Calculated properties

1. Co2HfSi2 in I4/mmm, (100) surface, 3.7 Å film: PBE work function 4.7 eV
2. CsCl-type RuTi: r²SCAN (remark: doubtful: it includes the strain energy of another functional's geometry) formation energy -0.8 eV per atom; vs lab value: formation enthalpy -154 kJ/mol (by calorimetry)
3. orthorhombic ordered Si$_{0.5}$Ge$_{0.5}$ in Iba2, neutral vacancy on the Si sublattice, cell size N$_{atoms}$ = 32: LDA density of states within about 0.4 eV of the Fermi level 0.210 states/eV per atom
4. cubic Ag in Fm-3m, (001) slab, 6.1 Å thin film: r²SCAN surface energy 1.0 J/m²; vs lab value: Ag (Fm-3m): mean surface energy 1.14 J/m² (crystal-vapor)
5. triclinic Ge$_{2}$Si in P-1, neutral vacancy on the Ge sublattice (site 2 of 4), cell size N$_{atoms}$ = 24: GFN1-xTB (tight binding) computed gap between filled and empty levels 0.000 eV
6. monoclinic PbSnS$_{2}$ in C2/m, (100) slab, 8.2 Å thin film: PBE computed band gap 1.2 eV; vs lab value: bulk PbSnS2 (Pnma): optical gap 1.05 eV
7. CoPtRhCuAl8 in Cmmm: WC density of states within about 0.4 eV of the Fermi level 0.421 states/eV per atom
8. rhombohedral ordered ScAl$_{0.5}$Ga$_{0.5}$O$_{3}$ in R3: MACE-MPA-0+D3(BJ) (machine-learned potential) formation energy -3.2 eV per atom
9. orthorhombic ordered Nb$_{0.5}$Ta$_{0.5}$TiSi$_{2}$ in Pmmm, Ge dopant on a Si site (site 2 of 2), 1 in every 16 substituted: revTPSS density of states within about 0.4 eV of the Fermi level 0.499 states/eV per atom
10. hexagonal Laves phase ZrAl$_{2}$, neutral vacancy on the Al sublattice (site 2 of 2), 36-atom cell, Al-rich growth conditions: PET-OMAD-S (machine-learned potential) formation energy 1.8 eV
11. TiIrO4, (100) film, about 10 Å thick ({110} on the underlying tetragonal axes), with Se for the outermost O: LDA mean distance to the nearest neighbour 2.001 Å, height between the outermost atoms 10.38 Å, distance from a replaced site to the nearest atom of the rest of the film 2.571 Å
12. orthorhombic AuCuSn$_{8}$ in C222, (100) slab, 6.4 Å thin film: WC (remark: doubtful) density of states within about 0.2 eV of the Fermi level 0.388 states/eV per atom